## trigonal Ta3Co7FeAl (space group P3m1)
HSEsol results
volume: 12.9 Å³/atom

## rhombohedral Li3In2 (space group R-3m), (0001) biaxial strain, ε = +0.5%
r2SCAN results
volume: 19.0 Å³/atom
measured: unstrained Li3In2 (R-3m): volume = 19.18 Å³/atom (diffraction)

## orthorhombic Co3PdPt2 (space group Amm2)
EAM (force field) results
volume: 12.8 Å³/atom

## monoclinic C5FeO5 (space group C2/c), under 1 GPa
rVV10 results
volume: 14.1 Å³/atom
measured: C5FeO5 (C2/c) at ambient pressure: volume = 16.01 Å³/atom (diffraction)

## tetragonal Cu2Bi2O2SSe (space group P4mm)
rev-vdW-DF2 results
volume: 16.8 Å³/atom

## Zr3Ru2Pt (space group P4/mmm), +1% biaxial strain in the (001) plane
r²SCAN-L results
volume: 18.1 Å³/atom

## triclinic InGaAl10N10As2 (space group P1), uniaxially strained by +3% along [100]
r2SCAN results
volume: 12.7 Å³/atom

## orthorhombic Fe4PtPdNi2 (space group Cmmm), under 2.5 GPa
LDA results
volume: 11.6 Å³/atom